First-principles data

Task: estimate the DFT (PBEsol) result for orthorhombic perovskite SrHfO3 in No. 62.
Answer: unit-cell parameter a 5.782 Å, lattice constant b 8.132 Å and c 5.741 Å
In experiments on it, a = 4.069 Å (perovskite, on the paper's own axes).

Q: What does revPBE+D3 give for Ba8Sn4S15 in No. 29?
A: The unit-cell parameter a is 28.541 Å, the lattice constant b is 8.408 Å and the c is 25.292 Å.

Q: What does HSE06 hybrid DFT give for alpha-ThSi2-type LaSi2 in No. 141?
A: The unit-cell parameter a is 4.398 Å and the c is 13.477 Å.
Experimentally, LaSi2 (I41/amd) has a = 4.31 Å.

Task: estimate the BEEF-vdW result for BeBr2 in No. 72.
Answer: unit-cell parameter a 5.862 Å, lattice constant b 11.060 Å and c 5.609 Å
Measurements on it find a = 5.569, b = 10.405, c = 5.543 Å (diffraction, on the paper's own axes).